DFT results

formula & space group & experiment & functional & compression modulus [GPa] \\
\hline
orthorhombic YCrB4 (yttrium chromium boride) & Pbam & - & r2SCAN+rVV10 & 206 \\
rhombohedral HoCuO2 (holmium copper oxide) & R-3m & - & r2SCAN meta-GGA & 135 \\
orthorhombic Ac-Ni-Zn compound AcNiZn & Pnma & - & r2SCAN meta-GGA & 57 \\
tetragonal Bi4 La2 O8 Te1 & P4/mmm & - & r2SCAN+rVV10 & 58 \\
rhombohedral InZrTe2 (indium zirconium telluride) & R-3m & - & r2SCAN+rVV10 & 39 \\
monoclinic Cu1 Hf1 K1 Se2 Te1 & C2/m & - & r2SCAN meta-GGA & 33 \\
rhombohedral ordered Sn0.25Ge0.75Te & R3m & Sn0.25Ge0.75Te (alloy, R3m): bulk modulus = 34 GPa (resonant ultrasound spectroscopy at room temperature) & r2SCAN+rVV10 & 34 \\
tetragonal ZnO (zinc oxide) & P4_2/mnm & ZnO (wurtzite (B4), P63mc): bulk modulus = 144 GPa (ultrasonic pulse technique) & r2SCAN meta-GGA & 138 \\
NaZr2CS2 & P-3m1 & - & r2SCAN meta-GGA & 100 \\
tetragonal ZnGaAlO4 (zinc gallium aluminum oxide) & P4_122 & - & r2SCAN meta-GGA & 205 \\
MgWO4·H2O & C2/c & - & r2SCAN meta-GGA & 36 \\
monoclinic Cr3 O16 Sb5 & Cc & - & r2SCAN+U & 181 \\
GeH2TeO6 & P1 & - & r2SCAN+D4 & 66 \\
orthorhombic Ge1 Ni2 Se1 & Pmma & - & r2SCAN+rVV10 & 131 \\
tetragonal MnO (manganese oxide) & I-4m2 & MnO (Fm-3m): bulk modulus = 144 GPa (powder, high-pressure X-ray diffraction) & r2SCAN meta-GGA & 120 \\
cubic HfRu8Si7 (hafnium ruthenium silicide) & Pm-3m & - & r2SCAN meta-GGA & 269 \\
tetragonal As1 Ba4 La1 S16 Sr12 & I4/m & - & r2SCAN+rVV10 & 53 \\
TlI-type TlBr & - & TlBr (Pm-3m): bulk modulus = 22.4 GPa & r2SCAN+rVV10 & 22 \\
monoclinic Fe-Ga compound Fe6Ga5 & C2/m & - & r2SCAN meta-GGA & 136 \\
HoZnPO & P4/nmm & - & r2SCAN meta-GGA & 91 \\
hexagonal Rh-Ir compound RhIr2 & P6_3/mmc & - & r2SCAN meta-GGA & 345 \\
YCu31O48 & R3 & - & r2SCAN+U & 196 \\
Zr2Ti19Al39 & Pmm2 & - & r2SCAN meta-GGA & 116 \\
tetragonal Zr-Zn-Ga compound ZrZnGa2 & P4_2/mmc & - & r2SCAN meta-GGA & 112 \\